According to r²SCAN, La3Ni4Si2 in C2/m has a plasma frequency of 2.69 eV, an rms Fermi velocity ⟨v_F²⟩^(1/2) of 2.59 ×10⁵ m/s, a ρ0λ product of 19.6 ×10⁻¹⁶ Ω m², an ωp,min of 1.81 eV, a maximum plasma frequency of 3.10 eV and a resistivity scaling figure of merit ρλ for the best axis of 15.0 ×10⁻¹⁶ Ω m². At the r²SCAN level, ThRhP in P63/mmc shows a plasma frequency of 2.55 eV, an rms Fermi velocity ⟨v_F²⟩^(1/2) of 3.99 ×10⁵ m/s, a ρ0λ product of 32.9 ×10⁻¹⁶ Ω m², an ωp,min of 1.77 eV, a maximum plasma frequency of 2.86 eV and a resistivity scaling figure of merit ρλ for the best axis of 27.6 ×10⁻¹⁶ Ω m². At the r²SCAN level, CaAg12 in I4/mmm shows a plasma frequency of 6.57 eV, an rms Fermi velocity ⟨v_F²⟩^(1/2) of 10.6 ×10⁵ m/s, a ρ0λ product of 12.6 ×10⁻¹⁶ Ω m², an ωp,min of 6.44 eV, a maximum plasma frequency of 6.63 eV and a resistivity scaling figure of merit ρλ for the best axis of 12.6 ×10⁻¹⁶ Ω m². According to r²SCAN, Ca4Pd3 in C2/m has a plasma frequency of 3.87 eV, an rms Fermi velocity ⟨v_F²⟩^(1/2) of 5.46 ×10⁵ m/s, a ρ0λ product of 19.0 ×10⁻¹⁶ Ω m², an ωp,min of 3.30 eV, a maximum plasma frequency of 4.61 eV and a resistivity scaling figure of merit ρλ for the best axis of 13.5 ×10⁻¹⁶ Ω m². According to r²SCAN, TiNb2Ir9 in P4/mmm has a plasma frequency of 5.25 eV, an rms Fermi velocity ⟨v_F²⟩^(1/2) of 5.90 ×10⁵ m/s, a ρ0λ product of 11.7 ×10⁻¹⁶ Ω m², an ωp,min of 4.95 eV, a maximum plasma frequency of 5.39 eV and a resistivity scaling figure of merit ρλ for the best axis of 11.0 ×10⁻¹⁶ Ω m². At the r²SCAN level, Rh4IrPt4 in I4/mmm shows a plasma frequency of 7.24 eV, an rms Fermi velocity ⟨v_F²⟩^(1/2) of 4.18 ×10⁵ m/s, a ρ0λ product of 4.24 ×10⁻¹⁶ Ω m², an ωp,min of 7.21 eV, a maximum plasma frequency of 7.30 eV and a resistivity scaling figure of merit ρλ for the best axis of 4.12 ×10⁻¹⁶ Ω m². According to r²SCAN, Sc2FeRhGa4 in Amm2 has a plasma frequency of 2.38 eV, an rms Fermi velocity ⟨v_F²⟩^(1/2) of 3.13 ×10⁵ m/s, a ρ0λ product of 28.7 ×10⁻¹⁶ Ω m², an ωp,min of 2.05 eV, a maximum plasma frequency of 2.73 eV and a resistivity scaling figure of merit ρλ for the best axis of 21.2 ×10⁻¹⁶ Ω m². At the r²SCAN level, LaCoBN in P4/nmm shows a plasma frequency of 2.63 eV, an rms Fermi velocity ⟨v_F²⟩^(1/2) of 4.25 ×10⁵ m/s, a ρ0λ product of 32.2 ×10⁻¹⁶ Ω m², an ωp,min of 2.55 eV, a maximum plasma frequency of 2.67 eV and a resistivity scaling figure of merit ρλ for the best axis of 30.7 ×10⁻¹⁶ Ω m². According to r²SCAN, Cs2NaCaF6 in Fm-3m has a plasma frequency of 0.90 eV, an rms Fermi velocity ⟨v_F²⟩^(1/2) of 0.57 ×10⁵ m/s, a ρ0λ product of 37.8 ×10⁻¹⁶ Ω m² and a degree of spin polarization of the current of -100 %. At the r²SCAN level, MgPd2ZnAl2 in P-3m1 shows a plasma frequency of 6.78 eV, an rms Fermi velocity ⟨v_F²⟩^(1/2) of 10.5 ×10⁵ m/s, a ρ0λ product of 11.8 ×10⁻¹⁶ Ω m², an ωp,min of 5.68 eV, a maximum plasma frequency of 7.27 eV and a resistivity scaling figure of merit ρλ for the best axis of 10.4 ×10⁻¹⁶ Ω m². According to r²SCAN, Ba2Au6GaSi2 in R-3m has a plasma frequency of 3.18 eV, an rms Fermi velocity ⟨v_F²⟩^(1/2) of 5.33 ×10⁵ m/s, a ρ0λ product of 28.7 ×10⁻¹⁶ Ω m², an ωp,min of 2.99 eV, a maximum plasma frequency of 3.27 eV and a resistivity scaling figure of merit ρλ for the best axis of 26.8 ×10⁻¹⁶ Ω m². At the r²SCAN level, YPt2CuGa in I-4m2 shows a plasma frequency of 5.06 eV, an rms Fermi velocity ⟨v_F²⟩^(1/2) of 6.61 ×10⁵ m/s, a ρ0λ product of 13.2 ×10⁻¹⁶ Ω m², an ωp,min of 4.88 eV, a maximum plasma frequency of 5.15 eV and a resistivity scaling figure of merit ρλ for the best axis of 12.6 ×10⁻¹⁶ Ω m². According to r²SCAN, Y2Au3ZnAl4 in P-4m2 has a plasma frequency of 5.35 eV, an rms Fermi velocity ⟨v_F²⟩^(1/2) of 7.45 ×10⁵ m/s, a ρ0λ product of 13.3 ×10⁻¹⁶ Ω m², an ωp,min of 4.52 eV, a maximum plasma frequency of 5.72 eV and a resistivity scaling figure of merit ρλ for the best axis of 11.9 ×10⁻¹⁶ Ω m². At the r²SCAN level, HfZrTiIn in P4/nmm shows a plasma frequency of 2.52 eV, an rms Fermi velocity ⟨v_F²⟩^(1/2) of 2.25 ×10⁵ m/s, a ρ0λ product of 19.5 ×10⁻¹⁶ Ω m², an ωp,min of 1.41 eV, a maximum plasma frequency of 2.92 eV and a resistivity scaling figure of merit ρλ for the best axis of 14.7 ×10⁻¹⁶ Ω m². According to r²SCAN, Sc2MgCoC in P4/mmm has a plasma frequency of 2.47 eV, an rms Fermi velocity ⟨v_F²⟩^(1/2) of 3.19 ×10⁵ m/s, a ρ0λ product of 28.0 ×10⁻¹⁶ Ω m², an ωp,min of 1.54 eV, a maximum plasma frequency of 2.82 eV and a resistivity scaling figure of merit ρλ for the best axis of 21.8 ×10⁻¹⁶ Ω m². At the r²SCAN level, LaScNi4Ga2 in P-6m2 shows a plasma frequency of 4.18 eV, an rms Fermi velocity ⟨v_F²⟩^(1/2) of 4.58 ×10⁵ m/s, a ρ0λ product of 13.8 ×10⁻¹⁶ Ω m², an ωp,min of 2.77 eV, a maximum plasma frequency of 4.73 eV and a resistivity scaling figure of merit ρλ for the best axis of 11.0 ×10⁻¹⁶ Ω m². According to r²SCAN, BaZn3As3 in Pm-3n has a plasma frequency of 3.57 eV, an rms Fermi velocity ⟨v_F²⟩^(1/2) of 9.06 ×10⁵ m/s and a ρ0λ product of 35.1 ×10⁻¹⁶ Ω m². At the r²SCAN level, Ti3Te in I-4 shows a plasma frequency of 1.38 eV, an rms Fermi velocity ⟨v_F²⟩^(1/2) of 1.41 ×10⁵ m/s, a ρ0λ product of 40.5 ×10⁻¹⁶ Ω m², an ωp,min of 1.36 eV, a maximum plasma frequency of 1.43 eV and a resistivity scaling figure of merit ρλ for the best axis of 40.3 ×10⁻¹⁶ Ω m². According to r²SCAN, YMg3Ag4 in P4/mmm has a plasma frequency of 5.86 eV, an rms Fermi velocity ⟨v_F²⟩^(1/2) of 7.86 ×10⁵ m/s, a ρ0λ product of 11.6 ×10⁻¹⁶ Ω m², an ωp,min of 5.68 eV, a maximum plasma frequency of 6.21 eV and a resistivity scaling figure of merit ρλ for the best axis of 10.2 ×10⁻¹⁶ Ω m². At the r²SCAN+rVV10 level, CsK2VBr8 in P2/m shows a plasma frequency of 2.20 eV, an rms Fermi velocity ⟨v_F²⟩^(1/2) of 5.53 ×10⁵ m/s, a ρ0λ product of 90.8 ×10⁻¹⁶ Ω m², an ωp,min of 0.03 eV, a maximum plasma frequency of 3.74 eV and a resistivity scaling figure of merit ρλ for the best axis of 38.6 ×10⁻¹⁶ Ω m². At the r²SCAN+rVV10 level, LaSnOSe2 in P4/nmm shows a plasma frequency of 3.57 eV, an rms Fermi velocity ⟨v_F²⟩^(1/2) of 8.24 ×10⁵ m/s, a ρ0λ product of 32.0 ×10⁻¹⁶ Ω m², an ωp,min of 0.21 eV, a maximum plasma frequency of 4.38 eV and a resistivity scaling figure of merit ρλ for the best axis of 21.3 ×10⁻¹⁶ Ω m². According to r²SCAN, Fe4Ni4Rh5 in I4/m has a plasma frequency of 3.61 eV, an rms Fermi velocity ⟨v_F²⟩^(1/2) of 3.26 ×10⁵ m/s, a ρ0λ product of 15.1 ×10⁻¹⁶ Ω m², an ωp,min of 3.34 eV, a maximum plasma frequency of 4.09 eV and a resistivity scaling figure of merit ρλ for the best axis of 11.0 ×10⁻¹⁶ Ω m². At the r²SCAN level, LaRh2Al2 in I4/mmm shows a plasma frequency of 4.86 eV, an rms Fermi velocity ⟨v_F²⟩^(1/2) of 5.77 ×10⁵ m/s, a ρ0λ product of 12.5 ×10⁻¹⁶ Ω m², an ωp,min of 4.09 eV, a maximum plasma frequency of 5.21 eV and a resistivity scaling figure of merit ρλ for the best axis of 10.8 ×10⁻¹⁶ Ω m². According to r²SCAN+rVV10, Cs4ThNp3Se8 in R-3m has a plasma frequency of 1.49 eV, an rms Fermi velocity ⟨v_F²⟩^(1/2) of 2.89 ×10⁵ m/s, a ρ0λ product of 68.5 ×10⁻¹⁶ Ω m², an ωp,min of 1.17 eV, a maximum plasma frequency of 1.62 eV and a resistivity scaling figure of merit ρλ for the best axis of 59.4 ×10⁻¹⁶ Ω m². At the r²SCAN level, Sc8NiZn2 in C2/m shows a plasma frequency of 1.39 eV, an rms Fermi velocity ⟨v_F²⟩^(1/2) of 1.53 ×10⁵ m/s, a ρ0λ product of 43.2 ×10⁻¹⁶ Ω m², an ωp,min of 1.16 eV, a maximum plasma frequency of 1.65 eV and a resistivity scaling figure of merit ρλ for the best axis of 32.2 ×10⁻¹⁶ Ω m². At the r²SCAN level, CrTi2Se4 in C2/m shows a plasma frequency of 1.00 eV, an rms Fermi velocity ⟨v_F²⟩^(1/2) of 1.92 ×10⁵ m/s, a ρ0λ product of 104 ×10⁻¹⁶ Ω m², an ωp,min of 0.79 eV, a maximum plasma frequency of 1.15 eV and a resistivity scaling figure of merit ρλ for the best axis of 77.4 ×10⁻¹⁶ Ω m². At the r²SCAN level, Y5ON4 in Immm shows a plasma frequency of 4.01 eV, an rms Fermi velocity ⟨v_F²⟩^(1/2) of 8.20 ×10⁵ m/s, a ρ0λ product of 25.4 ×10⁻¹⁶ Ω m², an ωp,min of 3.52 eV, a maximum plasma frequency of 4.35 eV and a resistivity scaling figure of merit ρλ for the best axis of 21.5 ×10⁻¹⁶ Ω m². At the r²SCAN level, Ca2Au3As in Fmmm shows a plasma frequency of 3.46 eV, an rms Fermi velocity ⟨v_F²⟩^(1/2) of 5.68 ×10⁵ m/s, a ρ0λ product of 26.9 ×10⁻¹⁶ Ω m², an ωp,min of 1.28 eV, a maximum plasma frequency of 4.26 eV and a resistivity scaling figure of merit ρλ for the best axis of 17.2 ×10⁻¹⁶ Ω m². According to r²SCAN+rVV10, YBi4S7 in Cm has a plasma frequency of 2.79 eV, an rms Fermi velocity ⟨v_F²⟩^(1/2) of 5.93 ×10⁵ m/s, a ρ0λ product of 38.4 ×10⁻¹⁶ Ω m², an ωp,min of 0.55 eV, a maximum plasma frequency of 3.63 eV and a resistivity scaling figure of merit ρλ for the best axis of 23.0 ×10⁻¹⁶ Ω m². According to r²SCAN, Ti3Nb3Sb2 in R32 has a plasma frequency of 3.22 eV, an rms Fermi velocity ⟨v_F²⟩^(1/2) of 2.51 ×10⁵ m/s, a ρ0λ product of 12.7 ×10⁻¹⁶ Ω m², an ωp,min of 3.16 eV, a maximum plasma frequency of 3.34 eV and a resistivity scaling figure of merit ρλ for the best axis of 11.5 ×10⁻¹⁶ Ω m². At the r²SCAN+rVV10 level, TaTe2 in Pnma shows a plasma frequency of 2.57 eV, an rms Fermi velocity ⟨v_F²⟩^(1/2) of 3.85 ×10⁵ m/s, a ρ0λ product of 30.6 ×10⁻¹⁶ Ω m², an ωp,min of 1.57 eV, a maximum plasma frequency of 3.85 eV and a resistivity scaling figure of merit ρλ for the best axis of 13.8 ×10⁻¹⁶ Ω m². Experiment gives TaTe2 (C2/m) a plasma energy of 2.83 eV (in the basal plane, 300 K, ab-plane reflectance). At the r²SCAN level, Ag2SbTeS4 in C2/c shows a plasma frequency of 2.44 eV, an rms Fermi velocity ⟨v_F²⟩^(1/2) of 3.60 ×10⁵ m/s, a ρ0λ product of 32.2 ×10⁻¹⁶ Ω m², an ωp,min of 2.00 eV, a maximum plasma frequency of 2.83 eV and a resistivity scaling figure of merit ρλ for the best axis of 24.6 ×10⁻¹⁶ Ω m².